First-principles data

## SnGe3Se4 in #12
PBEsol results
volume: 23 Å³ per atom

## Li2PdO2 in #71, +2% biaxial strain parallel to (100)
r2SCAN+D3(BJ) results
mean electronic relative permittivity: 4.804

## Pb3Mg3S2Se4 in P4mm
PBE results
calculated smallest direct gap: 1.062 eV

## ScBiFe2O6 in R3, at 3 GPa
PBEsol results
net magnetic moment: 0.0 μB per atom

## CuAu-I ordered InGaAs2 in #115, -1.5% biaxial strain parallel to (001)
PBE results
volume: 26 Å³ per atom

## CdI2-type magnesium iodide in #164, -1.6% biaxial strain parallel to (0001)
r2SCAN+D3(BJ) results
calculated band gap: 4.1 eV

## Ti4NbN5 in C2/m, +2% biaxial strain in the (010) plane
SevenNet-l3i5 (machine-learned potential) results
energy relative to the unstrained cell: 11.98 meV/atom
mean in-plane stress, positive in tension: 9.767 GPa

## SnGeTe2 in #160, -1% biaxial strain parallel to (0001)
PBEsol results
volume: 28 Å³ per atom

## BSbO4 in #141
LDA results
hole mass (harmonic mean over directions): 1.755 m_e
shear modulus (Hill average): 115.0 GPa
Young's modulus (Hill average): 294.7 GPa
elastic constant C11: 437.3 GPa
elastic constant C12: 5.07 GPa

## Ba2ZnTeO6 in #225
revPBE results
calculated band gap: 0.5 eV
experiment: Ba2ZnTeO6 (12-layer polytype, R-3m): band gap = 3.52 eV (powder, UV-visible absorption)

## Ge2SiN4 in Pm
LDA results
shortest distance from Si to its first shell of neighbours: 1.729 Å
longest distance from Si to its first shell of neighbours: 1.775 Å

## zirconia in #137, -1.5% biaxial strain parallel to (100)
LDA results
calculated smallest direct gap: 3.923 eV
experiment: ZrO2 (tetragonal, P42/nmc): smallest direct gap = 5.87 eV (film, nanostructure, 5 nm layers in Al2O3 nanolaminate, Al2O3 absorption subtracted, optical transmission and reflection)

## GeSnSe4, atomically thin sheet
PBEsol results
electron affinity: 5.5 eV

## LaB6 in Pm-3m
LAK results
density of states within about 0.2 eV of the Fermi level: 0.126 states/eV per atom

## zinc-blende tin monosulfide
PET-MAD-S 1.6 (machine-learned potential) results
remark: doubtful: it includes the strain energy of another functional's geometry
formation energy: -0.1 eV per atom
experiment: SnS (Pnma): formation enthalpy = -24 kcal/mol (298 K)

## rock-salt LiBr in Fm-3m
PBE results
static dielectric constant: 17
experiment: static permittivity = 13.25 (tabulated)

## PbSiGe2 in #8, in the SnSiGe2 lattice
PBE results
density of states within about 0.4 eV of the Fermi level: 0.160 states/eV per atom

## scandium tantalate in #36, at 5 GPa
PBEsol results
remark: doubtful
hole mass (harmonic mean over directions): 1.489 m_e

## Pb2CO3Br2 in #127
PBEsol results
hole mass (harmonic mean over directions): 0.843 m_e

## GaAlP2 in P-4m2, +1.5% biaxial strain in the (001) plane
MACE-MPA-0 (machine-learned potential) results
lowest optical phonon at the zone centre (negative if imaginary): 88.45 cm⁻¹

## cinnabar-type mercuric oxide, uniaxial strain ε = +1.5% along [1-100]
r2SCAN+D3(BJ)-ATM results
remark: without LO-TO splitting
highest zone-center phonon frequency: 594 cm⁻¹

## Pb2HfTiO6 in #25, +1.6% biaxial strain parallel to (001)
PBEsol results
longest distance from Hf to its first shell of neighbours: 2.142 Å
strain normal to the (001) plane: -1.631 %

## Ga3P2As in #156, in the In3P2As lattice
PET-OMAD-S (machine-learned potential) results
elastic constant C44: 30.23 GPa
Poisson's ratio (Hill average): 0.020
longitudinal speed of sound in a polycrystal: 4.242 km/s
transverse speed of sound in a polycrystal: 2.969 km/s
elastic Debye temperature: 322.7 K

## α-hafnium, -1.5% biaxial strain parallel to (10-10)
LDA results
density of states within about 0.2 eV of the Fermi level: 0.816 states/eV per atom
mean Fermi velocity: 3.843 10⁵ m/s